First-principles data

Formula & Space group & System & experiment & Functional & Remark & Atomic volume [Å^3/atom] \\
\hline
L12 TiPd3 & Pm-3m & +1.5% biaxial strain in the (111) plane & unstrained TiPd3 (Pm-3m): volume = 13.94 Å³/atom (diffraction) & OFR2 & - & 14.8 \\
Cu2AuPd & R3m & - & - & HSE06 & - & 14.4 \\
ordered Cd0.2Mg0.8S0.2Se0.8 & I-4m2 & - & - & PET-OMat-S (machine-learned potential) & - & 26.7 \\
BiSbSe3 & P2/m & - & - & optB88-vdW & - & 29.4 \\
Au2InSb & R-3m & +2.4% [1-100] uniaxial strain & - & r2SCAN & - & 22.8 \\
ordered CuIn0.5Al0.5S2 & I-42m & - & - & PBEsol & - & 19.3 \\
ordered CsNa0.5Li0.5MnTe2 & C222 & - & - & r2SCAN & not the ground state & 34.5 \\
Cd2Sn2AsSb3 & C2 & - & - & SevenNet-l3i5 (machine-learned potential) & - & 34.5 \\